When a 2D slab of WVTe4 (tungsten vanadium telluride) is calculated with DFT (r2SCAN), the work function is 5.09 eV.

When Ni2In-type Mn2Sn [P63/mmc] is calculated with DFT-PBE, the calculated band gap is 0.00 eV.

When hcp Cu [P63/mmc] (at 4.5 GPa) is calculated with DFT-PBEsol, the density of states within about 0.2 eV of the Fermi level is 0.320 states/eV per atom and the mean Fermi velocity is 9.624 10⁵ m/s.

When HfZrO4 (hafnium zirconium oxide) [P21] (biaxially strained by +3.6% in the (010) plane) is calculated with revPBE, the calculated band gap is 3.92 eV.

When Na2SnMoO6 [R-3] is calculated with hybrid DFT (HSE06), the calculated smallest direct gap is 3.829 eV.

When SnGeSi2P4 [I-4] is calculated with r2SCAN+rVV10, the density of states within about 0.2 eV of the Fermi level is 0.316 states/eV per atom.

We ran r2SCAN+D3(BJ) on Mo3ReS4Te4 [Pm] (at a pressure of 1 GPa) and found that its volume is 20.9 Å³ per atom.

We ran DFT-PBE on LiAuCl2 (lithium gold chloride) [R-3m] (lattice fixed to that of LiAgCl2) and found that its mean electron effective mass is 0.36 electron masses.

When CdZn2O3 (cadmium zinc oxide) [I-4m2] (biaxially strained by +0.75% in the (001) plane) is calculated with DFT-PBEsol, the energy relative to the unstrained cell is 0.307 meV/atom and the mean in-plane stress, positive in tension is 0.544 GPa.

We ran DFT-PBEsol on the W-Mo compound W4Mo3 [Fmmm] (biaxially strained by -0.5% in the (001) plane) and found that its density of states within about 0.2 eV of the Fermi level is 0.537 states/eV per atom, its energy relative to the unstrained cell is 1.436 meV/atom and its mean in-plane stress, positive in tension is -2.698 GPa.

When the Co-Ni-Cu compound CoNiCu2 [Imm2] (uniaxial [001] strain of +3%) is calculated with WC, the density of states within about 0.2 eV of the Fermi level is 1.109 states/eV per atom, the mean Fermi velocity is 2.425 10⁵ m/s, the spin polarisation near the Fermi level is -66.16 % and the largest spin moment on one atom is 1.568 μB.

We ran DFT-PBEsol on HfZr3Ti2N6 [Cm] (+0.5% biaxial strain in the (001) plane) and found that its longest distance from Ti to its first shell of neighbours is 2.246 Å and its strain normal to the (001) plane is -0.319 %.

When the Fe-Rh-Ni compound Fe7Rh4Ni3 [Pm] is calculated with RPBE, the density of states within about 0.4 eV of the Fermi level is 1.096 states/eV per atom, the spin polarisation near the Fermi level is -3.82 % and the largest spin moment on one atom is 2.631 μB.

When α-Ti [P63/mmc] is calculated with vdW-DF-C09 (remark: without LO-TO splitting), the highest zone-center phonon frequency is 193 cm⁻¹.

We ran r2SCAN0 on BaPbTi2O6 (barium lead titanium oxide) [R3m] and found that its calculated band gap is 4.63 eV.

When SnCSi6 [P-42m] (+2.25% uniaxial strain along [001]) is calculated with DFT (LDA), the energy relative to the unstrained cell is 3.098 meV/atom and the uniaxial stress, positive in tension is 2.484 GPa.

We ran MACE-MPA-0 (machine-learned potential) on the Mn-Fe-Pt-Co compound MnFePtCo5 [Pmmm] (uniaxial [010] strain of -2%) and found that its volume is 12.0 Å³ per atom.

We ran Tersoff (force field) on SiGe [R-3m] (uniaxial [11-20] strain of +2%) and found that its lowest optical phonon at the zone centre (negative if imaginary) is 139.6 cm⁻¹.

We ran DFT-PBE on YSc2Al2N5 (yttrium scandium aluminum nitride) [R3m] and found that its volume is 10.9 Å³ per atom.

We ran PET-OMat-S (machine-learned potential) on Ba2Ni5Ge4 (barium nickel germanide) [C2/m] (biaxially strained by -0.8% in the (010) plane) and found that its volume is 19.2 Å³ per atom.

We ran PET-OMAD-S (machine-learned potential) on tetragonal BaTiO3 [P4mm] (at a pressure of 2 GPa) (remark: without LO-TO splitting) and found that its highest zone-center phonon frequency is 505 cm⁻¹. Measurements on BaTiO3 (P4mm) at ambient pressure find a highest zone-centre phonon of 519 cm⁻¹ (polycrystal, Raman).

When Lu6AuCd [Pm-3] is calculated with LAK (remark: doubtful: it includes the strain energy of another functional's geometry), the formation energy is -0.11 eV per atom.

We ran DFT-PBE on the Au-Bi compound Au2Bi5 [I4/mmm] (at a pressure of 8 GPa) and found that its lattice constant a is 3.576 Å, its lattice constant c is 27.21 Å, its density is 13.74 g/cm³, its mean distance to the nearest neighbour is 3.128 Å and its mean distance from the Bi site to its 12 nearest neighbours is 3.349 Å.

We ran DFT (r2SCAN) on HfSnGe4Si2O16 [Cm] and found that its lattice constant a is 8.889 Å, its lattice constant b is 5.819 Å, its lattice constant c is 9.963 Å, its density is 6.450 g/cm³, its mean distance to the nearest neighbour is 1.862 Å and its β of the conventional cell is 116.0 °.

We ran PBE+D3(BJ) on NbW3S4Se4 [Pm] (uniaxial [010] strain of +0.75%) and found that its calculated band gap is 0.00 eV.

When VMoN2 [P-3m1] (+3% biaxial strain in the (0001) plane) is calculated with DFT (LDA), the calculated band gap is 0.00 eV.

When In6WO12 [R-3] (+1% uniaxial strain along [1-100]) is calculated with DFT-PBEsol, the volume is 12.3 Å³ per atom. When unstrained In6WO12 (R-3) is measured, the volume is 12.19 Å³/atom (diffraction).

When CdHg4Se5 (cadmium mercury selenide) [I-4m2] is calculated with r2SCAN+rVV10, the calculated band gap is 0.00 eV.

When gamma-TaNO is calculated with rev-vdW-DF2, the hole mass (harmonic mean over directions) is 1.134 m_e.

When GeZrO4 [P21/c] is calculated with DFT-PBEsol, the hole mass (harmonic mean over directions) is 1.923 m_e.

When TiWTe8 (titanium tungsten telluride) [P422] (biaxially strained by -2.4% in the (001) plane) is calculated with r2SCANh, the calculated band gap is 0.00 eV.

When CdZnSSe [Pmm2] (biaxially strained by +2% in the (010) plane) is calculated with DFT-PBEsol, the volume is 23.9 Å³ per atom.